Calculated properties

r2SCAN predicts that Pt10AuAlAs2 (Pmmm) has a density of electronic states g(E) within roughly 0.4 eV on either side of the Fermi level of 0.447 states/eV per atom. HSE06@PBE gives a 2D sheet of 2H-WS2 (4 layers) a computed Eg of 1.64 eV. Measurements on WS2 (2H monolayer, P63/mmc) find an optical gap of 1.95 eV (monolayer, film, 280 K, photoluminescence). PBEsol gives MoAg (P21/m) (remark: doubtful) a mean carrier speed at the Fermi energy of 4.729 10⁵ m/s. PBEsol gives SrAl2Si2(11-20) surface (P-3m1) (8.4 Å film) a specific surface energy of 0.88 J/m². TPSS gives HfZrTi6O16 (Pmmm) an enthalpy of formation of -3.14 eV per atom. PBEsol predicts that ScInN2 (C2/m) (remark: doubtful: it includes the strain energy of another functional's geometry) has an enthalpy of formation of -0.95 eV per atom. revPBE predicts that PbCl2-type BaF2(001) surface (16.0 Å film) has an EA of 0.93 eV. PBEsol gives PdTeSe(11-20) surface (P3m1) (5.9 Å film) a workfunction of 4.97 eV. PBE predicts that AuCuAl4 (Cmme) has a density of electronic states g(E) within roughly 0.4 eV on either side of the Fermi level of 0.342 states/eV per atom. MACE-MPA-0 (machine-learned potential) predicts that AlGaSb2 (P3m1) has a mean atomic volume of 29.9 Å3/atom. HSEsol gives Y3TiO6 (P-62m) a maximum spin magnetic moment on a single atom of 0.724 Bohr magnetons. LDA gives the Cu_Fe defect in Fe (Fm-3m) (1 in 27) (remark: doubtful: it includes the strain energy of another functional's geometry) a substitutional energy of 0.72 eV. HSE06 predicts that 1T-HfSe2 (P-3m1) has a computed lowest direct bandgap of 2.151 eV. In experiments on it, the smallest direct gap is 2.02 eV (1T, reflectivity). PBEsol predicts that ZrNbO4 (P-4m2) has a mean atomic volume of 10.7 Å3/atom. HSEsol predicts that a 2D sheet of BiSbSe2Te (C2/m) (2 layers) has a computed lowest direct bandgap of 0.857 eV. Experimentally, bulk BiSbSe2Te (alloy, R-3m) has a band gap of 0.26 eV (5 K, onset of infrared transmittance). PBEsol gives Hf4Al2CN(11-20) surface (P-3m1) (6.4 Å film) a specific surface energy of 2.32 J/m².